Calculated properties

crystal & space group & case & method & remark & result & experiment \\
\hline
layered LiCoO2 & R-3m & -3% biaxial strain in the (10-10) plane & GGA-PBEsol & - & energy relative to the unstrained cell 15.60 meV/atom & - \\
L21 TiNi$_2$Sn & - & at 8 GPa & GGA-PBEsol & - & lattice constant a 5.955 Å; density 8.932 g/cm³; mean distance to the nearest neighbour 2.579 Å; shortest distance from Sn to its first shell of neighbours 2.579 Å; longest distance from Sn to its first shell of neighbours 2.579 Å; change in volume -4.085 % & TiNi2Sn (AlCu2Mn type, Fm-3m) at ambient pressure: density = 8.35 g/cm³ (powder, X-ray density); TiNi2Sn (Fm-3m) at ambient pressure: a = 6.09 Å \\
alpha-germanium telluride & R3m & - & HSE06@PBE & - & calculated band gap 0.6 eV & optical gap = 0.8 eV (crystalline, approximate absorption edge, probably Burstein-shifted above the true gap) \\
A7 antimony & - & -2.25% biaxial strain parallel to (10$\bar{1}$0) & GGA-PBEsol & doubtful & electron-phonon coupling constant λ 0.212; electrons' mean free path at 300 K 23.16 nm & - \\
PbZnS$_2$ & P$\bar{4}$m2 & - & RPBE & - & calculated smallest direct gap 1.778 eV & - \\
CrB-type niobium monoboride & - & - & r²SCAN & - & density of states within about 0.2 eV of the Fermi level 0.227 states/eV per atom; mean Fermi velocity 6.102 10⁵ m/s; Drude plasma energy (mean over directions) 4.861 eV; resistivity times mean free path, ρλ (mean over directions) 14.49 10⁻¹⁶ Ω m² & - \\
HfRuPdSi$_2$ & I$\bar{4}$m2 & - & PET-OMat-S (machine-learned potential) & - & lowest optical phonon at the zone centre (negative if imaginary) 78.62 cm⁻¹ & - \\
rock-salt barium sulfide & - & +1% equibiaxial strain in (001), other strain components zero & PW91 & - & hole mass (harmonic mean over directions) 0.605 m_e & - \\